At the r2SCAN level, Y3PdCu2 (P4/mmm) shows a size of the Cu NMR quadrupolar coupling C$_Q$ of 3.19 MHz and a highest-frequency Cu NQR line of 1.60 MHz.
At the r2SCAN level, monoclinic Ca$_2$AuZn (No. 11) shows a ratio of absorption cross-section to particle volume for a small sphere suspended in water at wavelengths of 400 to 700 nm of 41 μm²/μm³ and a ratio of absorption cross-section to particle volume for a small sphere suspended in water at wavelengths of 700 to 1350 nm of 4.9 μm²/μm³.
At the r²SCAN + SOC level, monoclinic BaMg$_3$(P$_2$O$_7$)$_2$ (No. 14) shows a valence-band spin splitting of 0.00 meV, a valence-band spin-splitting coefficient α of 0.00 eV Å, an energy separation of the spin-split conduction bands of 0.00 meV and a conduction-band spin-splitting coefficient α of 0.00 eV Å.
According to r²SCAN+U, cubic Cu$_3$Ir$_4$O$_{12}$ (No. 204) has a magnetic polarization J of 0.47 T and a degree of spin polarisation at the Fermi energy of 27 %.
At the r2SCAN level, tetragonal BaRhSi$_3$ (No. 107) shows a V$_{zz}$ at the Ba nucleus of 2.70 ×10²¹ V/m², a (V$_{xx}$ − V$_{yy}$)/V$_{zz}$ at the Ba site of 0.00, a size of the Ba NMR quadrupolar coupling C$_Q$ of 15.4 MHz, a highest-frequency Ba NQR line of 7.70 MHz, a V$_{zz}$ at the Rh nucleus of -2.06 ×10²¹ V/m² and a (V$_{xx}$ − V$_{yy}$)/V$_{zz}$ at the Rh site of 0.00.
At the r2SCAN level, hexagonal Y$_2$HfZn$_6$ (No. 191) shows a cohesive energy with SOC of 2.91 eV per atom.
At the r2SCAN level, tetragonal Y$_2$Rh$_5$Zn$_2$Sb (No. 127) shows a mean Bader basin volume V$_{Bader}$ of Y of 14.2 Å3, a mean Bader basin volume V$_{Bader}$ of Rh of 19.3 Å3, a mean Bader basin volume V$_{Bader}$ of Zn of 11.8 Å3 and a mean Bader basin volume V$_{Bader}$ of Sb of 19.4 Å3.
At the r²SCAN+rVV10 level, GeAsP (P1) shows a m*$_{DOS}$,h of 0.71 m_e, an effective density of states in the valence band at 300 K of 1.5e+19 per cm³ and an energy separation between the two highest valence bands of 1.05 eV.
According to r2SCAN, BaMg3Rh (Pm-3m) has a Ba 5d PDOS at E$_F$ (states/eV/Ba atom) of 1.27 and a Rh 4d PDOS at E$_F$ (states/eV/Rh atom) of 0.17.
According to r2SCAN, hexagonal SrPd$_6$Al$_4$ (No. 187) (remark: metallic, and in good metals electrons carry most of the heat) has a bulk-to-shear modulus ratio of 2.52, a longitudinal sound velocity of 5.07 km s⁻¹, a S-wave velocity V$_S$ of 2.58 km s⁻¹, a mean acoustic wave velocity of 2.89 km s⁻¹, a θ$_{Debye}$ of 337 K and a minimum lattice thermal conductivity of 0.87 W/mK.
At the r2SCAN level, tetragonal ZrNbTc$_2$ (No. 123) shows an average Bader charge of Zr of 1.37 e, an average Bader charge of Nb of 0.98 e and an average Bader charge of Tc of -1.17 e.
According to r2SCAN, rhombohedral La$_2$Mg$_{17}$ (No. 166) has a volume per atom of 24.7 Å3/atom. When La2Mg17 (P63/mmc) is measured, the volume is 25.05 Å³/atom (diffraction).
At the r2SCAN level, Ba8Pd2In3 (C2/m) shows a formation energy per atom of -0.40 eV per atom.
According to r2SCAN, tetragonal Tl$_4$CdV$_5$O$_{15}$Cl (No. 75) has a modulus of rigidity (G) of 17.6 GPa, a Young's modulus of 45.5 GPa, a Poisson coefficient of 0.29, a density of 5.30 g/cm3, a modulus of hydrostatic compression of 26.1 GPa and an elastic anisotropy index Aᵁ of 2.2.
At the r2SCAN level, O3-type NaCrS2 (R-3m) shows a Curie point of 33 K, a magnetic transition temperature (MFA) of 147 K, a Weiss temperature of 147 K and a magnon band width of 43 meV. When it is measured, the Curie-Weiss temperature is 37 K.
According to r²SCAN+rVV10, rhombohedral Na$_2$Li$_2$SrBi$_2$ (No. 166) has a size of the Li NMR quadrupolar coupling C$_Q$ of 0.198 MHz, a highest-frequency Li NQR line of 0.099 MHz, a V$_{zz}$ at the Sr nucleus of -0.28 ×10²¹ V/m², a (V$_{xx}$ − V$_{yy}$)/V$_{zz}$ at the Sr site of 0.00, a size of the Sr NMR quadrupolar coupling C$_Q$ of 2.05 MHz and a highest-frequency Sr NQR line of 0.342 MHz.
According to HSE06, Ba3ZnU2O9 (barium zinc uranium oxide) (P-3m1) has a calculated E$_g$ of 3.81 eV.
At the r2SCAN level, tetragonal ScZr$_2$In (No. 123) shows a reflectance at a wavelength of 450 nm of 50 %, a reflectance at a wavelength of 550 nm of 55 %, a reflectance at a wavelength of 633 nm of 66 % and a reflectance at a wavelength of 650 nm of 66 %.
At the r2SCAN level, tetragonal Zr$_4$RhAg (No. 123) shows a formation energy per atom of -0.35 eV per atom.
According to r²SCAN+U, rhombohedral Mg$_2$MnPuO$_6$ (No. 146) has an average Bader charge of Mg of 1.75 e, an average Bader charge of Mn of 2.01 e, an average Bader charge of Pu of 2.43 e and an average Bader charge of O of -1.32 e.
According to r2SCAN, tetragonal TaV$_2$Ir (No. 131) has a real relative permittivity (n² − k²) at 633 nm of -4.8 and an imaginary permittivity ε″ at 633 nm of 41.
According to r2SCAN, hexagonal Hf$_5$Ti (No. 189) has a bulk modulus K of 110 GPa.
According to r2SCAN, cubic ScZrCoZn (No. 216) has a reflectance at a wavelength of 450 nm of 40 %, a reflectance at a wavelength of 550 nm of 46 %, a reflectance at a wavelength of 633 nm of 54 % and a reflectance at a wavelength of 650 nm of 55 %.
According to r²SCAN+U+rVV10, triclinic CoSb$_2$O$_3$Br$_2$ (No. 2) has a modulus of rigidity (G) of 10.6 GPa, a Young's modulus of 28.3 GPa, a Poisson coefficient of 0.33, a density of 5.23 g/cm3, a modulus of hydrostatic compression of 22.1 GPa and an elastic anisotropy index Aᵁ of 5.2.